DFT results

Calculations on Y2NClI2 (P-4m2) with HSE06@PBE yield a calculated bandgap of 1.59 eV.
With GGA-PBEsol, we obtain for MgTe3 (P-421m) (remark: doubtful) a static dielectric constant of 29.9.
With r2SCAN+SOC, we obtain for L12 AuCu3 (Pm-3m) (remark: doubtful) a DOS at E$_{F}$ of 0.296 states/eV per atom and a mean Fermi velocity ⟨v$_{F}$⟩ of 8.076 10⁵ m/s.
Calculations on FeCoB$_{2}$ (Amm2, orthorhombic) with SevenNet-l3i5 (machine-learned potential) yield a volume per atom of 7.9 Å3/atom.
With r²SCAN, we obtain for ZrWN (Cm) a volume per atom of 13.8 Å3/atom.
Calculations on rocksalt KBr (Fm-3m, cubic) with r²SCAN (remark: doubtful) yield a calculated bandgap of 5.07 eV. In experiments on it, the band gap is 7.4 eV (rock salt, mostly low-temperature values).
Calculations on TaScBa$_{2}$O$_{6}$ (P4/mmm, tetragonal) with PBE0 yield a calculated minimum direct energy gap of 3.274 eV. Measurements on TaScBa2O6 (Fm-3m) find a band gap of 4.66 eV (powder, diffuse reflectance).
Calculations on LiVO2 (I41/amd) (-1.2% uniaxial strain along [110]) with GGA-PBE yield a density of states within about 0.4 eV of the Fermi energy of 0.499 states/eV per atom, a maximum atom-resolved spin moment of 1.519 μB, a strain energy of 0.816 meV per atom and a σ$_{uniaxial}$ (tensile > 0) of -2.381 GPa.
With GGA-PBEsol, we obtain for SnKAs (P6$_{3}$/mmc, hexagonal) a formation enthalpy of -0.18 eV per atom.
Calculations on omeiite (OsAs$_{2}$) (+1% biaxial strain in the (010) plane) with MACE-MPA-0 (machine-learned potential) yield a strain energy of 4.081 meV per atom and a ⟨σ$_{∥}$⟩ (tension positive) of 3.753 GPa.
Calculations on AuTe2I (Pmma) (+1.5% biaxial strain in the (010) plane) with GGA-PBEsol (remark: doubtful) yield a density of states within about 0.2 eV of the Fermi energy of 0.108 states/eV per atom.
Calculations on MgGeNP (P3m1, trigonal) (-1% uniaxial strain along [11-20]) with GGA-PBEsol yield a lowest zone-center optical phonon frequency (negative if imaginary) of 134.8 cm⁻¹, an orientationally averaged electronic relative permittivity ε$_{r}$,∞ of 8.044 and a direction-averaged n(0) of 2.836.
Calculations on VTaS$_{5}$ (I4mm, tetragonal) with HSE yield a calculated bandgap of 0.00 eV.
With PET-OMat-S (machine-learned potential), we obtain for Ga3AlN4 (P3m1) a volume per atom of 11.5 Å3/atom.
With MACE-MPA-0+D3(BJ) (machine-learned potential), we obtain for Al$_{2}$InYO$_{6}$ (Cm, monoclinic) a formation enthalpy of -2.96 eV per atom.
Calculations on BSb (F-43m, cubic) with GGA-PBE yield a volume per atom of 18.3 Å3/atom.
With PBE0@PBE, we obtain for Pb3Ge3WO12 (R3) (+1% biaxial strain in the (0001) plane) a calculated minimum direct energy gap of 5.841 eV.
With vdW-DF-cx, we obtain for MoZrN$_{2}$ (P-6m2, hexagonal) (+0.5% biaxial strain in the (0001) plane) a density of states within about 0.2 eV of the Fermi energy of 0.417 states/eV per atom, a mean Fermi velocity ⟨v$_{F}$⟩ of 4.461 10⁵ m/s, a strain energy of 1.191 meV per atom and a ⟨σ$_{∥}$⟩ (tension positive) of 2.677 GPa.
Calculations on MoTaN$_{2}$ (P-3m1, trigonal) with GGA-PBE (remark: doubtful: it includes the strain energy of another functional's geometry) yield a formation enthalpy of -0.65 eV per atom.
Calculations on InCu$_{2}$ScO$_{4}$ (P2/m, monoclinic) (-1% biaxial strain in the (001) plane) with GGA-PBE (remark: doubtful) yield a hole eff. mass (directional harmonic avg.) of 3.700 m_0.
With PET-MAD-S 1.6 (machine-learned potential), we obtain for HfLa$_{2}$N$_{2}$S$_{2}$ (P-6m2, hexagonal) (remark: without LO-TO splitting) a top zone-centre optical mode of 508 cm⁻¹.
Calculations on MnTiO3 (R3c) with GGA-PBE yield a volume per atom of 10.9 Å3/atom. In the lab, MnTiO3 (R-3) shows a volume of 10.89 Å³/atom (diffraction).
With r²SCAN, we obtain for Ni4GeSi3 (Cmc21) (remark: doubtful: it includes the strain energy of another functional's geometry) a formation enthalpy of -0.42 eV per atom.
With GGA-PBEsol, we obtain for MgZn2O3 (P63mc) (at 12 GPa) a hole eff. mass (directional harmonic avg.) of 0.698 m_0.